At the r²SCAN level, boron replacing carbon in triclinic Si7C (#2) (1 in 4) shows a lattice parameter a of 3.629 Å, a lattice constant b of 6.391 Å, a c lattice constant of 12.24 Å, an average of the 4 shortest interatomic distances from the doping site of 2.082 Å and a change in average atomic volume of 0.650 %. At the GGA-PBE level, a neutral carbon antisite on the silicon site (site 2 of 2) in trigonal SnSi2C3 (#156) (24-atom cell) shows a mean radial shift ⟨Δr⟩ of the defect's first neighbours (negative if inward) of -0.178 Å and a largest displacement of a host atom of 0.221 Å. At the GGA-PBEsol level, the (11-20) surface of rhombohedral Al5P3As2 (#160) (3.9 Å film) shows an electron affinity (EA) of 3.83 eV. At the GGA-PBE level, a neutral P vacancy (site 1 of 3) in In3P2As (C222) (24-atom cell) shows a mean radial shift ⟨Δr⟩ of the defect's first neighbours (negative if inward) of -0.132 Å and a largest displacement of a host atom of 0.475 Å. According to GGA-PBEsol, a neutral yttrium antisite on the scandium site (site 2 of 2) in tetragonal InSc2YN4 (#119) (under +2.25% of biaxial strain in the (001) plane, 32-atom cell, from the pure elements) has an E_form of 0.32 eV. At the vdW-DF-cx level, a 2D form of orthorhombic GeSe (4 layers) shows an ionization potential (IP) of 4.63 eV. When GeSe (orthorhombic (GeS-type, Pnma)) is measured, the ionisation energy is 5.47 eV (photoemission). At the PET-OMAD-S+D3(BJ) (machine-learned potential) level, a 2D form of monoclinic NbAlN2Br2 (#6) (1 layer) shows a cleavage energy of 0.54 J m-2. At the PET-MAD-S 1.6 (machine-learned potential) level, the neutral germanium vacancy (site 4 of 5) in monoclinic Ge7Si (#12) (32-atom cell, Ge-rich) shows an E_form of 2.79 eV. At the GGA-PBEsol level, the neutral yttrium vacancy (site 1 of 2) in rhombohedral InScY2N4 (#160) (32-atom cell, from the pure elements) shows an E_form of 8.81 eV. At the GLLB-SC level, the (110) surface of tetragonal AgLiF2 (#122) (3.7 Å film) shows a calculated min. direct gap of 5.726 eV. According to GGA-PBE, the (001) surface of CrB-type NbB (Cmcm) (7.9 Å film) (remark: doubtful: it includes the strain energy of another functional's geometry) has an E_surf of 3.18 J m-2. At the GGA-PBEsol level, a neutral tellurium antisite on the nickel site in NiAs-type NiTe (#194) (under +0.5% of biaxial strain in the (0001) plane, 32-atom cell) shows an electronic DOS in a window of about ±0.4 eV centered on the Fermi energy of 0.605 states/eV per atom. At the GGA-PBEsol level, Heusler MnNi2Sn (Fm-3m) shows a cell volume per atom of 13.2 A^3/atom. Measurements on it find a volume of 13.91 Å³/atom (diffraction). At the HSEsol level, a 2D form of In2TeS (remark: doubtful) shows an electron affinity (EA) of 3.85 eV. According to GGA-PBEsol, the (001) surface of β-FeB (Pnma) (8.0 Å film) has an electronic DOS in a window of about ±0.2 eV centered on the Fermi energy of 0.642 states/eV per atom, a near-EF spin polarization of -34.14 % and a largest single-site spin moment (m_max) of 2.126 μB. According to GGA-PBEsol, the neutral zirconium vacancy in rhombohedral Zr2Hf3N5 (#166) (30-atom cell, from the pure elements) has an E_form of 2.96 eV.